{"formula": "CdTe", "case": "biaxially strained by -2.4% in the (001) plane", "xc": "PBE+D3(BJ)", "lowest optical phonon at the zone centre (negative if imaginary) [cm⁻¹]": 148.5}
{"formula": "NbWS4", "sg": "P-6m2, hexagonal", "case": "biaxially strained by +1% in the (0001) plane", "xc": "GFN1-xTB (tight binding)", "volume [Å³ per atom]": 17.1}
{"formula": "In2SiGeO7", "sg": "Cm, monoclinic", "case": "under uniaxial strain of +0.8% in the [001] direction", "xc": "PBEsol", "mean electron effective mass [electron masses]": 0.29}
{"formula": "RuNiSi4", "sg": "R-3m, rhombohedral", "case": "at 5 GPa", "xc": "MACE-MPA-0 (machine-learned potential)", "volume [Å³ per atom]": 13.9}
{"formula": "Ge2VSbS5", "sg": "P3m1", "xc": "rVV10", "volume [Å³ per atom]": 21.2}
{"formula": "HNiO2", "sg": "C2/m, monoclinic", "xc": "r2SCAN+rVV10", "density of states within about 0.4 eV of the Fermi level [states/eV per atom]": 0.222, "largest spin moment on one atom [μB]": 0.763}
{"formula": "CoNiGeSi", "sg": "Pm, monoclinic", "xc": "MACE-MPA-0 (machine-learned potential)", "shear modulus (Hill average) [GPa]": 71.86, "Young's modulus (Hill average) [GPa]": 187.8}
{"formula": "RbMgNdHg", "sg": "F-43m", "xc": "PET-OMat-S (machine-learned potential)", "remark": "not the ground state", "longitudinal speed of sound in a polycrystal [km/s]": 2.475, "transverse speed of sound in a polycrystal [km/s]": 1.300, "elastic Debye temperature [K]": 134.3}
{"formula": "HfSiO4", "sg": "Pmc21, orthorhombic", "xc": "optB86b-vdW", "mean electron effective mass [electron masses]": 0.58}
{"formula": "hexagonal CsMgCl3", "xc": "PBE", "lowest optical phonon at the zone centre (negative if imaginary) [cm⁻¹]": 30.06, "mean electronic relative permittivity": 2.624}
{"formula": "Hf2NbTaSi4", "sg": "Pmmm, orthorhombic", "case": "at 12 GPa", "xc": "PBEsol", "density of states within about 0.2 eV of the Fermi level [states/eV per atom]": 0.476}
{"formula": "NiAl2In", "sg": "P2/m, monoclinic", "case": "biaxially strained by +1.2% in the (001) plane", "xc": "PBE", "longest distance from In to its first shell of neighbours [Å]": 3.091, "strain normal to the (001) plane [%]": -0.717}
{"formula": "SrMn2P2", "sg": "P-3m1, trigonal", "xc": "PBEsol", "density of states within about 0.2 eV of the Fermi level [states/eV per atom]": 0.684, "spin polarisation near the Fermi level [%]": 14.42, "largest spin moment on one atom [μB]": 1.814}
{"formula": "Zn4ZrP2As2", "sg": "P4/mmm", "xc": "MACE-MPA-0 (machine-learned potential)", "formation energy [eV per atom]": -0.28}
{"formula": "HfTiGe2O8", "sg": "I-4m2, tetragonal", "xc": "PBE", "formation energy [eV per atom]": -2.32}
{"formula": "NbMo2TaS8", "sg": "P-6m2, hexagonal", "case": "at 1 GPa", "xc": "r2SCAN+D3(BJ)", "remark": "doubtful", "density of states within about 0.4 eV of the Fermi level [states/eV per atom]": 0.329}
{"formula": "GeZrO4", "sg": "R-3m, rhombohedral", "xc": "MACE-MPA-0+D3(BJ) (machine-learned potential)", "remark": "doubtful: it relaxed to a cell whose proportions differ from the given one's by over 8%", "formation energy [eV per atom]": -2.41}
{"formula": "GaAl2B3N6", "sg": "P3m1, trigonal", "case": "sheared by +3% between the [11-20] and [1-100] axes", "xc": "HSE03", "computed smallest direct gap [eV]": 4.790}
{"formula": "Ge3Si5C4", "sg": "P3m1", "xc": "PBEsol", "formation energy [eV per atom]": 0.74}
{"formula": "CdZnSSe", "sg": "Pmm2, orthorhombic", "case": "at 0.5 GPa", "xc": "LDA (VWN)", "hole mass (harmonic mean over directions) [m_e]": 0.213}
{"formula": "KAgAlF5", "sg": "Pmmm, orthorhombic", "case": "sheared by +3.38% between the [001] and [100] axes", "xc": "PBEsol", "energy relative to the unstrained cell [meV/atom]": 0.722, "shear stress [GPa]": 0.459}
{"formula": "CdHg2Se3", "sg": "Imm2, orthorhombic", "xc": "mBJ", "mean electron effective mass [electron masses]": 0.07}
{"formula": "Cd2ZnS2Se", "sg": "I-4m2, tetragonal", "case": "biaxially strained by -1% in the (001) plane", "xc": "LDA", "remark": "without LO-TO splitting", "highest zone-center phonon frequency [cm⁻¹]": 316}
{"formula": "Si2GeN4", "sg": "P21/m, monoclinic", "case": "under uniaxial strain of -2% in the [010] direction", "xc": "PBEsol", "volume [Å³ per atom]": 10.9}
{"formula": "Ru2PtNi", "sg": "P-6m2, hexagonal", "xc": "PBEsol", "resistivity times mean free path, ρλ (along c) [10⁻¹⁶ Ω m²]": 7.572}
{"formula": "GaP", "sg": "R-3m, rhombohedral", "measured": "GaP (F-43m): volume = 20.24 Å³/atom (diffraction)", "xc": "MACE-MPA-0 (machine-learned potential)", "volume [Å³ per atom]": 20.7}
{"formula": "Sr2HfRuO6", "sg": "C2/m, monoclinic", "case": "biaxially strained by +1% in the (001) plane", "xc": "PBE", "net magnetic moment [μB per atom]": 0.20}
{"formula": "CaZn3O4", "sg": "Amm2, orthorhombic", "case": "+2% biaxial strain parallel to (010), zero out-of-plane strain", "xc": "mBJ", "computed band gap [eV]": 3.07}
{"formula": "Ti2TaNi6Pt3", "sg": "Pmm2, orthorhombic", "xc": "LDA", "volume [Å³ per atom]": 12.4}
{"formula": "SrMg4Hf", "sg": "P-6m2", "xc": "SevenNet-l3i5 (machine-learned potential)", "bulk modulus [GPa]": 38}
{"formula": "Ga2Al2N3Sb", "sg": "Pm", "xc": "PBEsol+D3", "remark": "doubtful: it includes the strain energy of another functional's geometry", "formation energy [eV per atom]": -0.35}
{"formula": "CoFe3", "sg": "P4/mmm, tetragonal", "xc": "MACE-MPA-0 (machine-learned potential)", "volume [Å³ per atom]": 11.8}